## hexagonal AlBN₂ (P6̄m2, No. 187)
PBE+D3(BJ) results
lattice constant a: 2.876 Å
lattice constant c: 6.223 Å
density: 2.452 g/cm³
mean distance to the nearest neighbour: 1.660 Å

## Pt7Si4 (Imm2), +1% biaxial strain in the (100) plane, other dimensions held
GGA-PBEsol results
density of states within about 0.4 eV of the Fermi level: 0.333 states/eV per atom
energy relative to the unstrained cell: 3.336 meV/atom
mean in-plane stress, positive in tension: 4.398 GPa

## Ta2SiSe2, sheet
GGA-PBEsol results
calculated band gap: 0.0 eV

## trigonal Ti₂NbN₃ (P3̄m1, No. 164)
GGA-PBE results
formation energy: -1.5 eV/atom

## orthorhombic MnFe₃Pt₂Ni₂ (Pmmm, No. 47)
r2SCAN+rVV10 results
density of states within about 0.2 eV of the Fermi level: 0.461 states/eV per atom
spin polarisation near the Fermi level: -46.69 %
largest spin moment on one atom: 3.728 μB

## monoclinic ScBP₂ (C2/m, No. 12)
PET-MAD-S 1.6 (machine-learned potential) results
formation energy: -0.6 eV/atom

## tetragonal La₂FeCoSi₂ (P4̄m2, No. 115)
PET-OMat-S (machine-learned potential) results
lowest optical phonon at the zone centre (negative if imaginary): 97.06 cm⁻¹

## wurtzite beryllium oxide
SevenNet-l3i5+D3(BJ) (machine-learned potential) results
volume: 7 Å³/atom
experiment: volume = 6.90 Å³/atom (diffraction)

## trigonal ordered Cd₀.₅Hg₀.₅Se (P3m1, No. 156), uniaxial strain ∥ [11̄00]: +1.5%
GGA-PBE results
calculated band gap: 0.0 eV

## orthorhombic K₄ZnAs₂ (C222₁, No. 20)
r2SCAN meta-GGA results
volume: 33 Å³/atom
experiment: K4ZnAs2 (R-3m): volume = 36.67 Å³/atom (293 K, diffraction)

## cubic yttrium chromite (YCrO₃) (Pm3̄m, No. 221)
GGA-PBEsol results
remark: not the ground state
density: 5.837 g/cm³
mean distance to the nearest neighbour: 2.043 Å
lattice constant a: 3.774 Å
mean distance from the Cr site to its 6 nearest neighbours: 1.887 Å
experiment: YCrO3 (perovskite, Pnma): density = 5.746 g/cm³ (from unit-cell volume)

## rock-salt lithium bromide (Fm3̄m, No. 225)
GGA-PBE results
static dielectric constant: 18
experiment: static permittivity = 13.54 (NaCl structure, 350 K)

## Sr2Fe3Au6 (R-3c)
GGA-PBE results
net magnetic moment: 0.0 μB/atom

## pyrochlore lanthanum dititanate, uniaxial strain ∥ [110]: +3%
PET-OMAD-S (machine-learned potential) results
energy relative to the unstrained cell: 5.198 meV/atom
uniaxial stress, positive in tension: 4.024 GPa

## cubic Mn3Ga (Fm-3m)
GGA-PBEsol results
remark: not the ground state
density of states within about 0.2 eV of the Fermi level: 1.381 states/eV per atom
mean Fermi velocity: 1.521 10⁵ m/s
spin polarisation near the Fermi level: 28.34 %
shear modulus (Hill average): 85.54 GPa
Young's modulus (Hill average): 227.7 GPa
elastic constant C11: 280.2 GPa

## gaspéite (nickel carbonate), collinear AFM, moments changing sign from one (101̄0) plane to the next
WC results
net magnetic moment: 0.0 μB/atom

## rhombohedral TiCu (R3̄m, No. 166)
GGA-PBEsol results
formation energy: 0.1 eV/atom
experiment: TiCu (P4/nmm): formation enthalpy = -19.2 kJ/mol (powder, high-temperature calorimetry)

## monoclinic potassium metasilicate (K₂SiO₃) (C2/c, No. 15)
rev-vdW-DF2 results
remark: doubtful
hole mass (harmonic mean over directions): 3.530 m_e

## NaLiBi2Se4 (P4mm)
GGA-PBEsol results
volume: 25 Å³/atom

## tetragonal perovskite potassium niobate
GW (G₀W₀@PBE) results
calculated smallest direct gap: 3.585 eV

## orthorhombic PtNi₃Si₄ (Cmmm, No. 65)
GGA-PBEsol results
density: 8.488 g/cm³
mean distance to the nearest neighbour: 2.454 Å
lattice constant a: 5.444 Å
lattice constant b: 10.79 Å
lattice constant c: 3.222 Å
mean distance from the Si site to its 14 nearest neighbours: 2.666 Å

## CeTe (Fm-3m)
HSEsol results
net magnetic moment: 0.5 μB/atom

## MnFe5Ni6 (P4/mmm), -3% biaxial strain in the (001) plane
DFT-LDA results
net magnetic moment: 1.2 μB/atom

## orthorhombic W₃HfSe₆Te₂ (Pmm2, No. 25)
PBE+D3(BJ) results
formation energy: -0.5 eV/atom

## K2Se3 (Cmc21), -3% biaxial strain in the (010) plane
PBE+D3(BJ) results
energy relative to the unstrained cell: 6.944 meV/atom
mean in-plane stress, positive in tension: -1.344 GPa

## Ti2CN (R-3m), +2% biaxial strain in the (0001) plane
GGA-PBEsol results
volume: 10 Å³/atom

## monoclinic NiPd₅Ge₂Si (Pm, No. 6)
MACE-MPA-0 (machine-learned potential) results
lowest optical phonon at the zone centre (negative if imaginary): 32.53 cm⁻¹

## monoclinic Ti₂PtPdSi₄ (Pm, No. 6)
r2SCAN meta-GGA results
volume: 15 Å³/atom

## tetragonal lutetium nickel borocarbide (LuNi₂B₂C) (I4/mmm, No. 139), +0.5% equibiaxial strain in (110)
r2SCAN meta-GGA results
volume: 11 Å³/atom

## AsTeCl, 2D slab
r2SCAN meta-GGA results
ionization energy: 6.1 eV

## L21 Co₂ZnGe
MACE-MPA-0 (machine-learned potential) results
volume: 12 Å³/atom

## orthorhombic Al₄P₂AsSb (Pmm2, No. 25)
PBE+D3 results
formation energy: -0.5 eV/atom